First-principles data

CsGaCdBr6 (space group P312) by r2SCAN meta-GGA → electron effective mass 0.77 m_e
rocksalt strontia, +1.6% biaxial strain parallel to (001), zero out-of-plane strain by r2SCAN meta-GGA (remark: without LO-TO splitting) → highest zone-center phonon 219 cm-1 [experiment: unstrained SrO (Fm-3m): highest zone-centre phonon = 227 cm⁻¹ (infrared dielectric response)]
ordered AlAs$_{0.2}$Sb$_{0.8}$ (space group R3m, no. 160), shear strain of +0.75% between the [0001] and [11$\bar{2}$0] directions by mBJ → calculated smallest direct gap 1.065 eV
magnesium indium telluride (space group I$\bar{4}$2m, no. 121) by DFT-LDA → formation energy -0.46 eV/atom
Si$_{3}$C (space group P$\bar{3}$m1, no. 164), +3% strain applied along the [11$\bar{2}$0] axis by CHGNet 0.3.0 (machine-learned potential) (remark: doubtful: it relaxed to a cell whose proportions differ from the given one's by over 8%) → volume 14.1 Å³/atom
MgPb$_{3}$Sn$_{2}$Se$_{6}$ (space group P3m1, no. 156) by optB86b-vdW (remark: doubtful: it includes the strain energy of another functional's geometry) → formation energy -0.64 eV/atom
In5AlP4Sb2 (space group P3m1) by DFT (PBEsol) → formation energy -0.14 eV/atom
Ga$_{2}$Se$_{2}$S (space group Cm, no. 8) by r2SCAN+D3(BJ)-ATM → volume 22.3 Å³/atom
ordered Si$_{0.25}$Ge$_{0.75}$O$_{2}$ (space group P1, no. 1) by r2SCAN meta-GGA → static dielectric constant 4.6
Sn$_{3}$S$_{2}$Se$_{4}$ (space group P$\bar{3}$m1, no. 164) by r2SCAN+D3(BJ) → lattice constant a 3.770 Å, lattice constant c 18.40 Å, density 5.397 g/cm³, mean distance to the nearest neighbour 2.655 Å
Nb3RuN4 (space group P-3m1) by DFT (PBEsol) → formation energy -0.81 eV/atom
ordered MgS$_{0.25}$Se$_{0.75}$ (space group Pm$\bar{3}$m, no. 221), -1.5% strain applied along the [001] axis by PBEsol on HSE06 bands with spin–orbit coupling → electron mobility at 300 K (mean over directions) 119.6 cm²/(V s), electron mobility at 300 K (along the stress) 115.4 cm²/(V s), electron mobility at 300 K (across the stress, on average) 121.8 cm²/(V s)
SrSnSSe (space group Pmm2, no. 25) by HSE06 hybrid DFT (remark: doubtful) → hole mass (harmonic mean over directions) 0.147 m_e
RbCu$_{2}$VS$_{4}$ (space group Ama2, no. 40), shear strain of +6.75% between the [100] and [010] directions by MACE-MPA-0 (machine-learned potential) → lowest optical phonon at the zone centre (negative if imaginary) 37.40 cm⁻¹
ordered MoGe$_{0.5}$Si$_{1.5}$ (space group Pmm2, no. 25), at the lattice parameters of Ti$_{2}$GeSi$_{3}$ by HSE06 hybrid DFT → calculated band gap 0.00 eV
MoZn$_{3}$ (space group Pmm2, no. 25) by DFT (PBEsol) → Poisson's ratio (Hill average) 0.390, longitudinal speed of sound in a polycrystal 4.560 km/s, transverse speed of sound in a polycrystal 1.936 km/s, elastic Debye temperature 268.7 K